DFT results

When PF5 (P6_3/mmc) is calculated with PBEsol+D3(BJ), the volume is 12 Å³ per atom. We ran DFT-r2SCAN on CdGeP2 chalcopyrite (+1.5% uniaxial strain parallel to [100]) and found that its volume is 23 Å³ per atom. When unstrained CdGeP2 (I-42d) is measured, the volume is 22.15 Å³/atom (diffraction). When ZnCd2Hg3S3Te3 (Cm) (+1% equibiaxial strain in (001)) is calculated with r²SCAN+rVV10, the volume is 29 Å³ per atom. We ran DFT-PBE on CaBe2As2 (P-3m1) and found that its volume is 18 Å³ per atom. We ran PBE+D4 on zinc-blende CdSe (-1.5% equibiaxial strain in (111)) and found that its volume is 28 Å³ per atom. In experiments on unstrained CdSe (P63mc), the volume is 28.05 Å³/atom (diffraction). When cubic Rb2Se (at a pressure of 2 GPa) is calculated with DFT (LDA), the volume is 36 Å³ per atom. In experiments on Rb2Se (Fm-3m) at ambient pressure, the volume is 42.97 Å³/atom (diffraction). We ran rev-vdW-DF2 on GeSc4Te7 (P-3m1) and found that its volume is 29 Å³ per atom. We ran DFT-PBEsol on ordered Cd0.5Zn0.5O (Cmmm) and found that its volume is 15 Å³ per atom. When wurtzite InP is calculated with DFT-PBEsol, the volume is 25 Å³ per atom. Measurements on InP (F-43m) find a volume of 25.41 Å³/atom (diffraction). When SiGe (Pmma) (-1.2% biaxial strain in the (100) plane) is calculated with GFN1-xTB (tight binding), the volume is 23 Å³ per atom. We ran DFT-PBE on PtNi3Ge2Si2 (Pm) and found that its volume is 14 Å³ per atom. We ran PET-MAD-S 1.6 (machine-learned potential) on Ti2CN (P4/mmm) (-0.8% uniaxial strain along [100]) and found that its volume is 10 Å³ per atom. We ran SevenNet-0 (machine-learned potential) on MnFePtCo9 (P3m1) (-1% biaxial strain in the (0001) plane) and found that its volume is 11 Å³ per atom. We ran SevenNet-l3i5 (machine-learned potential) on Ag2Cu2PF (P4mm) (at a pressure of 10 GPa) and found that its volume is 13 Å³ per atom. We ran DFT-r2SCAN on Sr2ZrSnO6 (I4/m) and found that its volume is 14 Å³ per atom. When MgHgSeTe (R3m) is calculated with rSCAN, the volume is 31 Å³ per atom. We ran MACE-MPA-0 (machine-learned potential) on La2CoP2Se (P-6m2) and found that its volume is 32 Å³ per atom. We ran WC on K2Ta2P3Cl3 (Amm2) and found that its volume is 22 Å³ per atom. When ordered ZnS0.5Se0.5 (P-4m2) (+0.75% equibiaxial strain in (110)) is calculated with Stillinger-Weber (force field), the volume is 22 Å³ per atom. When Nb3Mo3Co7 (R3m) is calculated with MACE-MPA-0 (machine-learned potential), the volume is 13 Å³ per atom. We ran DFT-r2SCAN on NiWO4 (P2/c) (spins alternating (100) planes) and found that its volume is 11 Å³ per atom. Measurements on NiWO4 (P2/c) find a volume of 10.65 Å³/atom (diffraction). We ran DFT-PBE on Hf3ZrO8 (Amm2) (+1% uniaxial strain along [001]) and found that its volume is 11 Å³ per atom. We ran r²SCAN+rVV10 on Lu2FeAl3 (R-3m) and found that its volume is 18 Å³ per atom. When ordered In0.625Ga0.125Al0.25As0.75Sb0.25 (Pm) is calculated with DFT-r2SCAN, the volume is 28 Å³ per atom. When cubic Laves phase NaPt2 is calculated with PET-OMat-S (machine-learned potential), the volume is 18 Å³ per atom. In experiments on it, the volume is 17.45 Å³/atom (diffraction). We ran DFT-r2SCAN on ordered Hf0.5Zr0.5Se2 (R-3m) and found that its volume is 22 Å³ per atom. We ran PET-OMat-S (machine-learned potential) on Mn3RhN (Pm-3m) (at 12 GPa) and found that its volume is 10 Å³ per atom. When ordered Sn0.25Si0.75C (Amm2) (+4.5% uniaxial strain parallel to [001]) is calculated with PET-OMat-S (machine-learned potential), the volume is 12 Å³ per atom. When MnBi (P6_3/mmc) is calculated with DFT-PBEsol, the volume is 22 Å³ per atom. In the lab, it shows a volume of 24.50 Å³/atom (diffraction). We ran r²SCAN+rVV10 on CdSiO3 (R-3) (at 2 GPa) and found that its volume is 10 Å³ per atom. In the lab, CdSiO3 (P21/c) at ambient pressure shows a volume of 12.62 Å³/atom (293 K, diffraction). We ran PET-OMat-S (machine-learned potential) on Ga4PAs3 (R3m) (-0.5% biaxial strain in the (0001) plane) and found that its volume is 23 Å³ per atom. We ran WC on rock-salt ScN (Fm-3m) and found that its volume is 11 Å³ per atom. Measurements on it find a volume of 11.39 Å³/atom (diffraction).